Pb3In4O12 (P-1)
functional: r2SCAN+rVV10
magnetic moment: 0.0 Bohr magnetons per atom

Sm2Zr2O7 (Fd-3m)
functional: HSE06
remark: 4f moments left out
magnetic moment: 0.0 Bohr magnetons per atom

intermetallic FePd12Sn3 (P4/mmm)
functional: r2SCAN
remark: the magnetic order is undecided
magnetic moment: 0.3 Bohr magnetons per atom

intermetallic LiAu2Cd (I-4m2)
functional: r2SCAN
magnetic moment: 0.0 Bohr magnetons per atom

CrTi2O5 (P-1)
functional: r2SCAN+U
magnetic moment: 0.0 Bohr magnetons per atom

TiSnO4 (Cmmm)
functional: r2SCAN
magnetic moment: 0.0 Bohr magnetons per atom

intermetallic Pd7Zn (Fm-3m)
functional: r2SCAN
magnetic moment: 0.0 Bohr magnetons per atom

Hf3O3N2 (Cmcm)
functional: HSE06
magnetic moment: 0.0 Bohr magnetons per atom

HP-ErAgSn
functional: r2SCAN
remark: 4f moments left out
magnetic moment: 0.0 Bohr magnetons per atom

Ca5P3H (P6_3/mcm)
functional: r2SCAN+rVV10
magnetic moment: 0.0 Bohr magnetons per atom

monoclinic NaNiO2
functional: r2SCAN+U
magnetic moment: 0.0 Bohr magnetons per atom

TlInS2-III (P63/mmc)
functional: r2SCAN
magnetic moment: 0.0 Bohr magnetons per atom

antiperovskite Fe3NiN
functional: r2SCAN
magnetic moment: 1.8 Bohr magnetons per atom
experiment: saturation moment per atom 1.43 μB (powder)

Nb2VSnH (Ama2)
functional: r2SCAN
magnetic moment: 0.0 Bohr magnetons per atom

intermetallic Mg3HfCu8 (P3m1)
functional: r2SCAN
magnetic moment: 0.0 Bohr magnetons per atom

CuC2N2H10Cl4 (P2_1/c)
functional: r2SCAN+rVV10
magnetic moment: 0.0 Bohr magnetons per atom

intermetallic IrIn2 (Fm-3m)
functional: r2SCAN
magnetic moment: 0.0 Bohr magnetons per atom

Sc2(SeO3)3 (P6_3/m)
functional: r2SCAN
magnetic moment: 0.0 Bohr magnetons per atom

Cs2AgNbS4 (cesium silver niobium sulfide) (Fddd)
functional: r2SCAN+rVV10
magnetic moment: 0.0 Bohr magnetons per atom

A-site-ordered perovskite AgCu3V4O12
functional: r2SCAN
magnetic moment: 0.0 Bohr magnetons per atom

Rb2InGe4As7 (Cm)
functional: r2SCAN+rVV10
magnetic moment: 0.0 Bohr magnetons per atom

Mo4Co2C (molybdenum cobalt carbide) (Fd-3m)
functional: PBEsol
remark: the magnetic order is undecided
magnetic moment: 0.1 Bohr magnetons per atom

kesterite-type Cu2ZnSnS4
functional: HSE06+D3
magnetic moment: 0.0 Bohr magnetons per atom

Y2Ru3Ge5 (Ibam)
functional: r2SCAN+rVV10
magnetic moment: 0.0 Bohr magnetons per atom